Simulation summary

Compound & Symmetry & Theory & Cell volume per atom [Å^3/atom] & experimental value \\
\hline
TiThSi & P4/nmm, No. 129 & r2SCAN+rVV10 & 21.7 & - \\
CoCu₂Sr₂O₂S₂ & I4/mmm, No. 139 & r2SCAN & 15.6 & volume 15.68 Å³/atom (diffraction) \\